Calculated properties

Within r2SCAN + spin-orbit coupling, FePd4Cu3 (space group P4/mmm) is found to have an orbital moment per Fe atom (M ∥ c) of 0.059 Bohr magnetons, an orbital moment per Pd atom (M ∥ c) of 0.019 Bohr magnetons, an orbital magnetic moment of iron with spins along the a axis of 0.053 Bohr magnetons and an orbital magnetic moment of palladium with spins along the a axis of 0.018 Bohr magnetons.
Rb3AuO (space group P63/mmc) was studied in r2SCAN+rVV10, where its magnitude of the Au quadrupole coupling constant equals 27.5 MHz and its highest nuclear quadrupole resonance frequency of gold equals 13.7 MHz.
a-Al0.75La0.25O1.265N0.156 was studied in r2SCAN+U with HSE06's shift (remark: a learned potential made the glass), where its computed optical gap E_opt from Tauc extrapolation equals 4.954 eV and its refractive index at a wavelength of 633 nm equals 1.846.
The 193Ir Mössbauer parameters of hexagonal CaIr (space group P63/mmc) was studied in r2SCAN, where its quadrupole splitting (QS) at the Ir site equals 3.21 mm/s, its principal component of the electric field gradient at the iridium site equals 20.8 ×10²¹ V/m² and its ηQ(Ir) equals 0.00.
Within r2SCAN, BaMg12Au6 (space group R-3m) is found to have a magnitude of the Au quadrupole coupling constant of 106 MHz and a highest nuclear quadrupole resonance frequency of gold of 53.2 MHz.
Sr5SbP2 (space group I4/mcm) was studied in r2SCAN+rVV10, where its shortest Sr–P bond length equals 2.97 angstrom and its shortest Sr–Sb bond length equals 3.61 angstrom.
Within r2SCAN, tetragonal ScNiPtZn (space group I-4m2) is found to have a ηQ(Pt) of 0.00.
The 237Np Mössbauer parameters of monoclinic Li3AgNp2Se6 (space group C2/m) was studied in r2SCAN, where its Np Mössbauer isomer shift with respect to NpAl2 equals 0.00 mm/s.
As measured, BiMnO3 (C2/c) has a saturation moment per atom of 0.72 μB (monoclinic distorted perovskite, ceramic, 5 K, magnetometry). Within r2SCAN0, monoclinic bismuth manganite (space group C2/c) is found to have a total magnetic moment per atom of 0.80 μB/atom.
The 193Ir Mössbauer parameters of monoclinic IrPd3Ge4 (space group Pm) was studied in r2SCAN, where its quadrupole splitting (QS) at the Ir site equals -1.54 mm/s, its principal component of the electric field gradient at the iridium site equals -9.24 ×10²¹ V/m² and its ηQ(Ir) equals 0.70.
Within r2SCAN, LiPu2N3 (space group Immm) is found to have a principal component of the electric field gradient at the lithium site of -0.32 ×10²¹ V/m², a ηQ(Li) of 0.29, a magnitude of the Li quadrupole coupling constant of 0.314 MHz and a highest nuclear quadrupole resonance frequency of lithium of 0.159 MHz.
Within r2SCAN, InSnO2 (space group R-3m) is found to have a visible transmittance T_vis at a film thickness of 10 nm of 64 %.
Within r2SCAN shifted to the HSE06 gap + spin-orbit coupling, RbPo (space group Pbam) is found to have a computed absorption edge offset above Eg of 0.20 eV and a direct absorption coefficient at 589 nm of 40 per μm.
Within r2SCAN + spin-orbit coupling, tetragonal VCo2Ir (space group P4/mmm) is found to have a MCA constant of 0.12 MJ/m³ and a magnetic anisotropy energy (MAE) of 0.012 meV per magnetic atom.
Within r2SCAN, the 197Au Mössbauer parameters of monoclinic PdAuGe2 (space group P21/m) is found to have a quadrupole splitting (QS) at the Au site of 0.84 mm/s, a principal component of the electric field gradient at the gold site of 7.46 ×10²¹ V/m² and a ηQ(Au) of 0.63.
Within r2SCAN+rVV10, triclinic CuGaI3Br (space group P1) is found to have a 1D u_rms(Cu) at 0 K of 0.059 angstrom, a 1D u_rms(Ga) at 0 K of 0.048 angstrom, a 1D u_rms(I) at 0 K of 0.048 angstrom and a 1D u_rms(Br) at 0 K of 0.054 angstrom.